Simulation summary

GW (G0W0 from PBE) run on cubic perovskite PbSnO3 (Pm-3m) finished: calculated smallest direct gap = 3.770 eV; vs experimental value: PbSnO3 (Fd-3m): band gap = 2.8 eV (powder, UV-vis diffuse reflectance)
HSE06@PBE run on Sn2GeSiO8 (I-4) finished: calculated smallest direct gap = 3.414 eV
HSE06@PBE run on HfGeSi2O8 (Imm2), -1% biaxial strain in the (001) plane finished: calculated smallest direct gap = 4.633 eV
HSE06 run on wurtzite AlSb (P63mc) finished: calculated smallest direct gap = 1.487 eV; vs experimental value: AlSb (F-43m): smallest direct gap = 2.21 eV (298 K)
HSE06@PBE run on GeSi2O6 (C222), +3% uniaxial strain along [010] finished: calculated smallest direct gap = 6.369 eV
MS2 run on NaLaO2 (R-3m) finished: calculated smallest direct gap = 4.720 eV
GW (G0W0 from PBE) run on B2 caesium iodide, external pressure of 4 GPa finished: calculated smallest direct gap = 5.534 eV; vs experimental value: CsI (Pm-3m) at ambient pressure: band gap = 6.37 eV
revTPSS run on ordered Hf0.5Ti0.5S2 (Pmmn, #59) finished: calculated smallest direct gap = 0.750 eV
HSE06@PBE run on cadmium orthosilicate (I4/mmm, #139) finished: calculated smallest direct gap = 3.269 eV
revPBE run on O8Sn3V2, 2D sheet, strained +1.2% along both in-plane axes finished: calculated smallest direct gap = 2.436 eV
r2SCAN run on O6Si2Sn (C222, #21), with the lattice vectors of GeSi2O6 finished: calculated smallest direct gap = 3.979 eV
HSEsol run on alpha-cristobalite silicon(IV) oxide, (001) plane strained biaxially by +1.2% finished: calculated smallest direct gap = 7.307 eV; vs experimental value: unstrained SiO2 (P42/mnm): optical gap = 8.75 eV (single crystal, 290 K, optical absorption threshold)
PBEsol run on wurtzite cadmium(II) sulfide, (0001) plane strained biaxially by +0.75% finished: calculated smallest direct gap = 0.964 eV; vs experimental value: unstrained CdS (wurtzite, P63mc): band gap = 2.42 eV (at Γ)
GLLB-SC run on HfN4Si2 (Pm, #6) finished: calculated smallest direct gap = 4.371 eV
HSE06@PBE run on AsHg3ISe4 (P63mc, #186), shear strain of +2.25% between the [1-100] and [11-20] directions finished: calculated smallest direct gap = 1.968 eV
GW (G0W0 from PBE) run on Al2SeS (R3m) finished: calculated smallest direct gap = 3.574 eV
SCAN run on InAl4Sb5 (Cm) finished: calculated smallest direct gap = 1.384 eV
GW (G0W0 from PBE) run on marcasite iron disulphide, uniaxially strained by +1.6% along [001] finished: calculated smallest direct gap = 1.022 eV
PBE0 run on Cu3VSeS3 (R3m), +2.25% biaxial strain in the (0001) plane finished: calculated smallest direct gap = 3.101 eV
GLLB-SC run on antifluorite dilithium telluride (Fm-3m, #225), [001] axis strained by -4.5%, remaining dimensions unchanged finished: calculated smallest direct gap = 5.137 eV
SCAN run on cubic perovskite CsF3Hg (Pm-3m, #221) finished: calculated smallest direct gap = 3.268 eV
PBE run on BiSb3Se3Te3, 2D sheet finished: calculated smallest direct gap = 1.062 eV
HSE06@PBE run on Ba4OSe3 (Pm-3m, #221) finished: calculated smallest direct gap = 2.689 eV
HSE06@PBE run on ordered In0.5Al0.5P (R3m, #160), with the lattice vectors of GaAlP2 finished: calculated smallest direct gap = 2.959 eV; vs experimental value: In0.5Al0.5P (alloy, F-43m): smallest direct gap = 2.69 eV (film, 5 K)